Formula	Space group	System	Theory	Cell volume per atom [A^3/atom]	experiment
orthorhombic GaBiO4	Cmmm, orthorhombic	-	r²SCAN	11.8	-
γ-iron disilicide	-	-	LDA	12.4	FeSi2 (P4/mmm): volume = 12.88 Å³/atom (diffraction)
orthorhombic Mg4N2Se	Cmcm, orthorhombic	-	r²SCAN	14.0	-
orthorhombic TaIr5	Cmmm, orthorhombic	-0.75% biaxial strain in the (001) plane	HSE	14.4	-
tetragonal V2Pd	P4/nmm, tetragonal	-	PET-OMAD-S (machine-learned potential)	13.5	-
pyrite iron disulfide	-	-	PET-MAD-S 1.6 (machine-learned potential)	13.1	volume = 13.24 Å³/atom (diffraction)
monoclinic Hg2Sn2BiAs3	C2, monoclinic	-	PET-OMAD-S (machine-learned potential)	29.4	-
YAu3P	I4mm	-	LDA	18.7	-
Zn5GaSn	P4/mmm	-	HSE	18.6	-
orthorhombic Na2Pd3Se4	Fmmm, orthorhombic	-	HSE	23.3	-
tetragonal RbNa2CuO2	I4/mmm, tetragonal	-	WC	16.9	-
tetragonal ordered Ti0.5Hf0.5Ir	P4/mmm, tetragonal	-	SevenNet-l3i5 (machine-learned potential)	16.5	-